Computed values

rev-vdW-DF2 gives monoclinic ordered SnPbSTe0.5Se0.5 (space group Pm) a volume of 28.5 Å³ per atom.
HSE06 gives orthorhombic BaPtInSn2 (space group Imm2) (+0.8% biaxial strain in the (001) plane) a volume of 27.2 Å³ per atom.
PBEsol gives rhombohedral AlBAs2 (space group R3m) (-3% uniaxial strain along [1-100]) a volume of 17.8 Å³ per atom.
LDA predicts that tetragonal TaRuN (space group P4/nmm) has a volume of 11.5 Å³ per atom.
SevenNet-0+D3(BJ) (machine-learned potential) predicts that rhombohedral NaAuF6 (space group R-3) has a volume of 13.9 Å³ per atom.
r²SCAN+rVV10 gives hexagonal titanium diselenide (space group P63mc) a volume of 22.4 Å³ per atom. Measurements on TiSe2 (P-3m1) find a volume of 21.80 Å³/atom (diffraction).
PBEsol predicts that monoclinic HgIn2Te2Se2 (space group P2) has a volume of 31.6 Å³ per atom.
PET-MAD-S 1.6 (machine-learned potential) predicts that Pd4AuIn (space group C2/m) (at 6 GPa) has a volume of 15.5 Å³ per atom.
revTPSS gives orthorhombic CaB2C2 (space group Pnnm) a volume of 11.0 Å³ per atom.
PET-OMat-S (machine-learned potential) gives rhombohedral ordered Sn0.2Ge0.8 (space group R3m) (+1.6% uniaxial strain along [0001]) a volume of 26.7 Å³ per atom.
r2SCAN gives CsAuTe (space group Cmcm) a volume of 43.3 Å³ per atom. Experiment gives CsAuTe (Pmma) a volume of 39.55 Å³/atom (diffraction).
MS-B86bl predicts that tetragonal Ni3FeAl4 (space group P4/mmm) has a volume of 11.8 Å³ per atom.
LDA+U gives rhombohedral Ca2CuO2I (space group R-3m) a volume of 19.3 Å³ per atom.
PBEsol predicts that triclinic ordered BaTeSe0.5S0.5 (space group P1) has a volume of 35.0 Å³ per atom.
rev-vdW-DF2 gives Ru5Al (space group P-6m2) a volume of 13.6 Å³ per atom.
PBEsol gives Y2RuNiZn (space group Imm2) (-2% biaxial strain in the (001) plane) a volume of 18.2 Å³ per atom.